tetragonal ScLaMg6 (space group P4/mmm, no. 123) was studied in TPSS, where its average volume per atom equals 24.3 Å^3/atom.
AgInS2 (space group P-4m2) was studied in PBEsol+D3(BJ), where its average volume per atom equals 23.1 Å^3/atom. Experiment gives AgInS2 (R-3m) a volume of 19.76 Å³/atom (diffraction).
Within vdW-DF3-opt1, tetragonal Al2Si (space group P4/nmm, no. 129) is found to have an average volume per atom of 16.7 Å^3/atom.
Cs3TlCl4 (space group I4/mmm) was studied in r2SCAN+D3(BJ)-ATM, where its average volume per atom equals 39.8 Å^3/atom.
monoclinic SnCoSi (space group P2_1/m, no. 11) was studied in DFT (r2SCAN), where its average volume per atom equals 15.6 Å^3/atom.
trigonal Mo2TiCN2 (space group P3m1, no. 156) was studied in BEEF-vdW, where its average volume per atom equals 10.2 Å^3/atom.
Within AM05, orthorhombic Pd2V (space group Immm, no. 71) (-1.6% uniaxial strain along [001]) is found to have an average volume per atom of 13.7 Å^3/atom. Measurements on unstrained Pd2V (Immm) find a volume of 14.18 Å³/atom (diffraction).
RaAuSeF (space group P4/nmm) (-0.5% biaxial strain in the (110) plane) was studied in PET-MAD-S 1.6 (machine-learned potential), where its average volume per atom equals 24.2 Å^3/atom.
hexagonal In2O3 (space group P6_3/mmc, no. 194) was studied in MS-PBEl, where its average volume per atom equals 13.8 Å^3/atom. In experiments on In2O3 (R-3c), the volume is 12.61 Å³/atom (diffraction).
hexagonal Pt2Ir3La (space group P6/mmm, no. 191) was studied in DFT (r2SCAN), where its average volume per atom equals 18.1 Å^3/atom.
AgGa2SbTe2 (space group I-4m2) was studied in DFT-PBEsol, where its average volume per atom equals 29.5 Å^3/atom.
Within DFT-PBEsol, hexagonal SnAlLu (space group P-6m2, no. 187) is found to have an average volume per atom of 21.7 Å^3/atom.
Sr2SbAsH2 (space group Pm) was studied in hybrid DFT (HSE06), where its average volume per atom equals 24.5 Å^3/atom.
Within DFT-PBEsol, orthorhombic Sn3Fe6TiHf2 (space group Immm, no. 71) is found to have an average volume per atom of 14.0 Å^3/atom.
Within HSE12+SOC, tetragonal SnNi2Au (space group P4/mmm, no. 123) is found to have an average volume per atom of 14.2 Å^3/atom.
Within rigid-ion Morse (force field), tetragonal ZnMg2O3 (space group I4/mmm, no. 139) is found to have an average volume per atom of 9.4 Å^3/atom.
Within PET-OMat-S (machine-learned potential), Ti2WC2 (space group R3m) is found to have an average volume per atom of 11.7 Å^3/atom.
cubic GaNiTa (space group F-43m, no. 216) was studied in optB88-vdW, where its average volume per atom equals 15.7 Å^3/atom.
rhombohedral GaMn3Hf2 (space group R-3m, no. 166) (+1% biaxial strain in the (0001) plane) was studied in DFT (r2SCAN), where its average volume per atom equals 14.5 Å^3/atom.
Within vdW-DF2, Au (space group Im-3m) is found to have an average volume per atom of 20.5 Å^3/atom. In experiments on Au (Fm-3m), the volume is 16.88 Å³/atom (293 K, diffraction).
Within hybrid DFT (HSE06), zircon-type VYO4 is found to have an average volume per atom of 13.2 Å^3/atom. Experiment gives it a volume of 13.28 Å³/atom (diffraction).
Within DFT-PBEsol, ZrScRh10 (space group C2/m) is found to have an average volume per atom of 14.4 Å^3/atom.
Within hybrid DFT (HSE06), In2GaAlAs3P (space group Cm) (+2% biaxial strain in the (001) plane) is found to have an average volume per atom of 25.5 Å^3/atom.
Within DFT-PBEsol, rhombohedral AlZnPSe (space group R3m, no. 160) is found to have an average volume per atom of 21.2 Å^3/atom.